Formula & Space group & System & Method & Remark & Result & experiment \\
\hline
manganese disilicide (MnSi$_{2}$) & P4/mmm & - & TM & - & electronic density of states near the Fermi level (within about 0.2 eV) 0.597 states/eV per atom; Fermi-surface average of v$_{F}$ 5.093 10⁵ m/s & - \\
Mg$_{4}$TaNbO$_{9}$ & P3c1 & - & HSE06 & - & calculated minimum direct band gap 5.494 eV & - \\
sodium fluorotitanate (Na$_{2}$TiF$_{6}$) & P$\bar{3}$1m & - & HSE06 & - & calculated minimum direct band gap 7.144 eV & - \\
Ta$_{2}$Ni$_{5}$Pd$_{5}$ & Pmmm & - & r²SCAN & - & formation energy -0.24 eV atom⁻¹ & - \\
GaSb$_{3}$S$_{3}$Te$_{3}$ & Pm & [010] axis strained uniaxially by -1% & r2SCAN+D3(BJ) & - & cell parameter a 6.984 angstrom; unit-cell edge length b 3.898 angstrom; c 10.34 angstrom; mass per unit volume 5.541 g cm⁻³; mean nearest-neighbour distance 2.683 angstrom; shortest Te–neighbor distance in the first coordination shell 2.674 angstrom & - \\
C2H4N2O2 & P21/c & at 6 GPa & HSE06+D3 & - & calculated band gap 4.67 eV & - \\
niobium metal (Nb) & Fd$\bar{3}$m & - & HSEsol & - & cell volume per atom 18.1 Å³ per atom & Nb (Im-3m): volume = 18.56 Å³/atom (diffraction) \\
Cu$_{6}$TaVTe$_{8}$ & P$\bar{4}$m2 & - & PBEsol0 & - & calculated band gap 2.15 eV & - \\
Sr$_{2}$MgTe$_{3}$ & P$\bar{3}$m1 & P3m1 chemical order, 17% hetero-pairs & HSE06 & - & cell volume per atom 33.4 Å³ per atom & - \\
UNiGa5 & P4/mmm & - & HSEsol & not the ground state; doubtful: the cells may be in different spin or electronic states, so their differences needn't come from the stated change & electronic density of states near the Fermi level (within about 0.2 eV) 0.268 states/eV per atom & - \\
zinc aluminate spinel & - & shear strain of +4.5% between the [001] and [110] directions & HSE06 & - & m$_{e}$* 0.37 m₀ & - \\
Si$_{5}$C & P2/m & - & r²SCAN & - & electronic density of states near the Fermi level (within about 0.4 eV) 0.082 states/eV per atom & - \\
MgZrTe$_{2}$ & P6$_{3}$/mmc & external pressure of 1 GPa & TM & doubtful: the gap is so narrow that the bands may be inverted & orientationally averaged effective hole mass (harmonic average) 0.653 m₀ & - \\
CrAg$_{2}$ & Cmcm & - & SevenNet-0 (machine-learned potential) & not the ground state & polycrystalline shear modulus in the Voigt-Reuss-Hill approximation 22.42 GPa; Hill Young's modulus E$_{H}$ 61.14 GPa; isotropic Poisson ratio (VRH) 0.364; polycrystalline longitudinal sound velocity 3.514 km s⁻¹; v$_{t}$ (polycrystal) 1.625 km s⁻¹; θ$_{D}$^el 210.1 K & - \\
Ba$_{9}$Te$_{2}$SeC$_{9}$ & P$\bar{6}$2m & - & HSE06 & - & calculated band gap 1.43 eV & - \\
Pt3Ni3GeSi5 & P4mm & - & r²SCAN & - & calculated band gap 0.00 eV & - \\
AuZn$_{2}$Ag & P4/mmm & - & PET-OMAD-S (machine-learned potential) & - & cell volume per atom 15.2 Å³ per atom & AuZn2Ag (Fm-3m): volume = 15.60 Å³/atom (diffraction) \\
CdZn7O8 & P3m1 & - & MACE-MPA-0+D3(BJ) (machine-learned potential) & - & cell volume per atom 12.6 Å³ per atom & - \\
Mn$_{3}$CoNi$_{4}$ & P4/mmm & biaxially strained by -3% in the (001) plane & GGA-PBEsol & - & electronic density of states near the Fermi level (within about 0.2 eV) 1.379 states/eV per atom; spin polarisation near the Fermi level 5.53 %; maximum local spin moment 1.669 μB; half-trace of the in-plane stress tensor (compression negative) -9.510 GPa & - \\
Nb2Pt2Se5Te3 & P3m1 & - & HSE12s & - & calculated band gap 0.00 eV & - \\
Ba$_{2}$IrO$_{4}$ & I4/mmm & - & r²SCAN & - & formation energy -2.12 eV atom⁻¹ & - \\
defect chalcopyrite HgIn2Te4 & I-4 & - & WC & doubtful: it includes the strain energy of another functional's geometry & formation energy -0.24 eV atom⁻¹ & - \\
Co$_{7}$Sn & Fm$\bar{3}$m & using the Pd$_{7}$Sn cell parameters & r²SCAN & - & electronic density of states near the Fermi level (within about 0.2 eV) 1.056 states/eV per atom; spin polarisation near the Fermi level -73.63 %; maximum local spin moment 1.999 μB & - \\
PbMgYTaO$_{6}$ & F$\bar{4}$3m & - & r²SCAN & - & m$_{e}$* 0.81 m₀ & - \\
calcium thioaluminate (CaAl$_{2}$S$_{4}$) & I422 & [100] axis strained uniaxially by -0.8% & PET-OMAD-S (machine-learned potential) & - & cell volume per atom 21.1 Å³ per atom & - \\
ordered Cd$_{0.5}$Mg$_{0.5}$Se & Pmmn & using the PbMgSe$_{2}$ cell parameters & r2SCAN+rVV10 & doubtful & threshold energy for strong absorption (10 per micrometer) 2.056 eV; imaginary part of the refractive index at 589 nm 0.527 & - \\
Ni$_{9}$AlSn$_{2}$ & I4/mmm & I4/mmm chemical order, 67% hetero-pairs & r²SCAN & - & electronic density of states near the Fermi level (within about 0.4 eV) 0.681 states/eV per atom; spin polarisation near the Fermi level -29.43 %; maximum local spin moment 0.231 μB & - \\
bromine (Br) & I4/mmm & - & LDA & - & cell volume per atom 26.4 Å³ per atom & Br (Cmce): volume = 32.25 Å³/atom (80 K, diffraction) \\
W$_{2}$SO$_{5}$ & P4mm & shear strain of +1.2% between the [001] and [110] directions & HSE12 & - & calculated band gap 1.97 eV & - \\
FePt3 & P4/mmm & - & GGA-PBEsol & not the ground state & net magnetization 0.87 μB per atom & FePt3 (disordered, Fm-3m): saturation moment per atom = 1 μB (disordered by plastic deformation, 24.9 at.% Fe) \\
In$_{2}$Al$_{4}$As$_{5}$Sb & P3m1 & external pressure of 8 GPa & PET-OMat-S (machine-learned potential) & - & cell volume per atom 23.8 Å³ per atom & - \\
Cs$_{2}$Li$_{4}$WO$_{6}$ & P$\bar{3}$m1 & - & GGA-PBEsol & - & lowest optical-branch frequency at the BZ center (negative for an imaginary mode) -91.01 cm-1 & - \\